DFT results

Calculations on Au [R-3m] with EAM (force field) yield a mean atomic volume of 17.3 Å^3/atom. In experiments on Au (Fm-3m), the volume is 16.96 Å³/atom (diffraction).
With GGA-PBEsol, we obtain for an isolated sheet of Mo3Te5Se a mean nearest-neighbor separation of 2.621 angstrom, a thickness between the outermost atoms of 3.678 angstrom, a unit cell dimension a of 5.968 angstrom, an avg. distance from Te to its 3 NNs of 2.700 angstrom and an avg. distance from Se to its 3 NNs of 2.521 angstrom.
Calculations on Heusler TaRu2Al [Fm-3m] with GGA-PBEsol yield a mean atomic volume of 14.3 Å^3/atom.
Calculations on the (11-20) facet of ordered In0.5Al0.5P0.5As0.5 [R3m] (4.1 Å film) with PBEsol+D3 yield an electron affinity χ of 3.53 eV.
Calculations on the (111) facet of L12 PtFe3 (6.5 Å film) with GGA-PBE yield a mean nearest-neighbor separation of 2.620 angstrom, a film thickness t from the outermost nuclear positions of 4.342 angstrom and a separation of the closest pair of atoms of 2.605 angstrom.
With HSE06@PBE, we obtain for a neutral O vacancy (VO) (next to 2 Si) in GeSiN2O [Cm] (30-atom cell) a calculated maximum bandgap in the neighbourhood of the Fermi energy of 4.559 eV and a calculated energy of the lowest unoccupied state relative to the highest occupied state of 4.559 eV.
With GGA-PBE, we obtain for the (11-20) surface of CsK3Cl4 [R-3m] (4.6 Å film) an electron affinity χ of 1.42 eV.
Calculations on hafnium zirconium nitride (HfZr2N3) [P-3m1] with GGA-PBEsol yield a unit cell dimension a of 3.205 angstrom, a c of 7.868 angstrom, a density of 9.559 g/cm3, a mean nearest-neighbor separation of 2.254 angstrom and a separation of the closest pair of atoms of 2.243 angstrom.
Calculations on the (010) facet of indium aluminum gallium nitride (In3Al2GaN6) [Cm] (14.9 Å film) with r²SCAN yield an electron affinity χ of 4.18 eV.
Calculations on the (10-10) facet of 2H-AlP (13.4 Å film) with GGA-PBE (remark: doubtful: it includes the strain energy of another functional's geometry) yield a surface energy γ of 0.79 J/m2.
Calculations on In on the Hg site (InHg) (next to 3 Se and 1 Te) in ordered HgSe0.5Te0.5 [R3m] (1 in 14) with PET-OMAD-S+D3(BJ) (machine-learned potential) yield a substitution energy E_sub of -0.58 eV.
Calculations on the (11-20) facet of ordered Cd0.5Zn0.5Se [P3m1] (4.1 Å film) with vdW-DF2 yield an ionization potential (IP) of 6.32 eV.
Calculations on neutral interstitial H (H_i) in stishovite (SiO2) [P4_2/mnm] (48-atom cell, Si-rich) with GGA-PBEsol (remark: doubtful: it includes the strain energy of another functional's geometry) yield an energy of formation of 4.86 eV.
Calculations on the (110) facet of intermetallic PtCuAl4 [Cmme] (4.4 Å film) with GGA-PBE yield a density of electronic states g(E) within roughly 0.2 eV on either side of the Fermi level of 0.295 states/eV per atom.
Calculations on a slab cut parallel to the (110) plane of CdGeAs2 (about 8 Å thick (on the ordered crystal's own axes), with Bi for the outermost As) with HSEsol yield an ionization potential (IP) of 4.83 eV.
Calculations on In2Sr4PN [Amm2] with GGA-PBE yield a unit cell dimension a of 5.565 angstrom, a b-axis lattice constant of 3.925 angstrom, a c of 22.35 angstrom, a density of 4.253 g/cm3, a mean nearest-neighbor separation of 2.859 angstrom and a separation of the closest pair of atoms of 2.602 angstrom.
With r²SCAN, we obtain for ZnCuSTe [R3m] a unit cell dimension a of 3.860 angstrom and a c of 20.54 angstrom.
Calculations on an isolated sheet of tin magnesium oxide (SnMgO2) with HSE06 (remark: doubtful) yield an ionization potential (IP) of 6.09 eV.
With r²SCAN, we obtain for B on the C site (BC) (site 2 of 5) in hafnium niobium titanium carbide (Hf2NbTi2C5) [R3m] (20% B) (remark: doubtful) a density of electronic states g(E) within roughly 0.4 eV on either side of the Fermi level of 0.258 states/eV per atom.
With GGA-PBEsol, we obtain for the (100) facet of tungsten iridium oxide (WIrO4) [Cmmm] (9.8 Å film) a work function of 5.47 eV.
Calculations on hafnium zirconium nitride (HfZr5N6) [Pmmm] with GGA-PBE yield a density of electronic states g(E) within roughly 0.4 eV on either side of the Fermi level of 0.309 states/eV per atom.
With LDA, we obtain for Co3NiSi4 [R3] a density of electronic states g(E) within roughly 0.4 eV on either side of the Fermi level of 0.342 states/eV per atom.
With LDA, we obtain for ordered Sn0.1Ge0.1Si0.8C [Pm] (remark: doubtful) an electron effective mass m* of 0.36 m_0.
With PBE+D3(BJ), we obtain for a neutral Sn interstitial (Sn_i) in hafnium tin sulfide (HfSn3S8) [Cm] (24-atom cell, from the pure elements) (remark: doubtful) an energy of formation of -0.13 eV.
Calculations on a sheet of SnPt2S6 [P-31m] (1 layer) with r2SCAN+rVV10 yield an ionization potential (IP) of 6.71 eV.
With RPBE, we obtain for a neutral B vacancy (VB) in a sheet of BN (32-atom cell) an ionization potential (IP) of 5.78 eV.
With optB86b-vdW, we obtain for the (10-10) surface of Sn2PbS3 [P-3m1] (14.5 Å film) an ionization potential (IP) of 4.97 eV.
Calculations on the (10-10) facet of vanadium niobium carbide (VNbC2) [R-3m] (4.4 Å film) with GGA-PBE yield a mean nearest-neighbor separation of 2.008 angstrom, a film thickness t from the outermost nuclear positions of 3.863 angstrom and a separation of the closest pair of atoms of 1.879 angstrom.
Calculations on the (100) facet of titanium platinum silicide (TiPtSi2) [Pmn2_1] (7.1 Å film) with GGA-PBEsol yield a calculated E_gap of 0.00 eV.
With PET-OMAD-S (machine-learned potential), we obtain for Li2ClF [P4/mmm] a mean atomic volume of 12.7 Å^3/atom.
Calculations on a neutral In vacancy (VIn) (site 1 of 3) in ordered In0.5Al0.5N [P3m1] (36-atom cell, from the pure elements) with GGA-PBEsol yield an energy of formation of 5.93 eV.
With GGA-PBE, we obtain for Si on the N site (SiN) (site 1 of 2) in scandium gallium nitride (Sc2GaN3) [Immm] (16.7% Si) a unit cell dimension a of 3.120 angstrom, a b-axis lattice constant of 5.107 angstrom, a c of 10.04 angstrom, a mean distance between the dopant and its 6 nearest neighbours of 2.730 angstrom and an atomic volume change ΔΩ/Ω_0 of 20.27 %.